compound; space group; system; functional; remark; highest Γ-point phonon frequency [cm⁻¹]; experiment
TiVI₆; P3̄1m, #162; -; r2SCAN+D3(BJ); "not the ground state; without LO-TO splitting"; 229; -
LiMgPtAs; F-43m; -; PET-MAD-S 1.6 (machine-learned potential); without LO-TO splitting; 340; -
Li₂LaYSe₄; P2/m, #10; -; DFT-PBEsol; without LO-TO splitting; 259; -
NbMo₃; Fm3̄m, #225; -; PET-OMat-S (machine-learned potential); without LO-TO splitting; 238; -
Ge₃Si₁₁; I4̄m2, #119; -; DFT-r2SCAN; without LO-TO splitting; 507; -
SnNbS₃Se; P3m1, #156; -; rVV10; without LO-TO splitting; 338; -
sphalerite-type CdSe; -; uniaxially strained by +3% along [110]; N12; without LO-TO splitting; 162; unstrained CdSe (zincblende, F-43m): zone-centre TO phonon 169 cm⁻¹ (300 K)
Zn₂GeSiN₄; I4̄2m, #121; -; DFT-PBEsol; without LO-TO splitting; 778; -
ordered Sr₀.₅Ca₀.₅Br; R3̄m, #166; uniaxially strained by -3% along [11̄00]; DFT-PBEsol; without LO-TO splitting; 165; -
TiPtPd2; P4/mmm; -; DFT-HSE06; without LO-TO splitting; 218; -
Hf₃GeO₈; C2/m, #12; -; DFT-r2SCAN; without LO-TO splitting; 810; -
Ba₃Sc₂Cu₂O₅S₂; I4/mmm, #139; [001] axis strained by -2.25%, remaining dimensions unchanged; DFT-r2SCAN; without LO-TO splitting; 733; -
Ga₃P₂Sb; Cm, #8; constrained to the Ga₃As₂Sb lattice; CHGNet 0.3.0 (machine-learned potential); without LO-TO splitting; 260; Ga3P2Sb (alloy, F-43m): highest zone-centre phonon 335 cm⁻¹ (film, Raman scattering)
V₂MoO₈; Cmm2, #35; ε_biax = +1% in the (001) plane; DFT-r2SCAN; without LO-TO splitting; 991; -
WMoIrCo; Pmmm, #47; constrained to the WMoIrPt lattice; DFT-r2SCAN; without LO-TO splitting; 197; -
TiFeO₃; Amm2, #38; -; DFT-r2SCAN; "doubtful: the run may have ended in a false, metastable or unconverged electronic or spin state; without LO-TO splitting"; 623; TiFeO3 (ilmenite, R-3): highest zone-centre phonon 681.7 cm⁻¹ (300 K, Raman spectroscopy)
Cd₄Bi₂O; I4/mmm, #139; -; DFT-r2SCAN; without LO-TO splitting; 275; -
HfSeH2; Pmn21; +2% uniaxial strain along [100]; DFT-PBEsol; without LO-TO splitting; 1350; -
NaMgAt₃; P6₃/mmc, #194; under an applied pressure of 3 GPa; DFT-PBEsol; without LO-TO splitting; 302; -
PdNi₂Ga; P4/mmm, #123; (110) in-plane biaxial strain of +1.6%, no out-of-plane cell relaxation; PET-OMat-S (machine-learned potential); without LO-TO splitting; 234; -
B₅P₂AsSb₂; R3m, #160; -; PET-MAD-S 1.6 (machine-learned potential); without LO-TO splitting; 796; -
hexagonal La₂O₃; P3̄m1, #164; ε_biax = +0.8% in the (101̄0) plane; DFT-PBEsol; without LO-TO splitting; 436; unstrained La2O3 (P-3m1): highest zone-centre phonon 408 cm⁻¹ (single crystal, Raman spectroscopy)
AgPdP; F4̄3m, #216; -; DFT-PBEsol; without LO-TO splitting; 248; -
LiCo₂Si; Fm3̄m, #225; -; MACE-MPA-0 (machine-learned potential); without LO-TO splitting; 467; -
SrH₂PbO₂BrCl; Cm, #8; uniaxially strained by +2% along [100]; DFT-PBEsol; without LO-TO splitting; 3611; -
Ga3AlSbP3; Pm; on the lattice of Ga3AlSbAs3; DFT-r2SCAN; without LO-TO splitting; 356; -
ZrCuSi2; P4/nmm; -; DFT-HSE06; without LO-TO splitting; 357; -
ordered Sn₀.₅Si₀.₅O₂; I4̄, #82; under an applied pressure of 5 GPa; DFT-r2SCAN; without LO-TO splitting; 948; -
Ca₂AuAs; Fm3̄m, #225; -; DFT-HSE06; without LO-TO splitting; 192; -
TaSnSe₂; P6̄m2, #187; uniaxially strained by -1.5% along [11̄00]; MACE-MPA-0 (machine-learned potential); without LO-TO splitting; 254; -
LiO₂Cl; Cmcm, #63; under an applied pressure of 1 GPa; BEEF-vdW; without LO-TO splitting; 800; -
Mg₂Ga₂Se₅; P3̄m1, #164; -; rev-vdW-DF2; without LO-TO splitting; 320; -